DFT results

Experiment gives USbSe (P4/nmm) an ordered moment of 1.5 μB (ZrSiS type, for U) and a saturation moment per atom of 0.56 μB (5 K, spontaneous moment from easy-axis magnetisation). With GGA-PBE, we obtain for USbSe (P4/nmm) a highest magnetic moment on any atom of 2.41 μ_B, a magnetization of 0.42 T, a magnitude of the spin polarisation P at the Fermi energy of 85 % and an energy of the lowest non-ferromagnetic order relative to the ferromagnetic state of 27 meV per magnetic atom.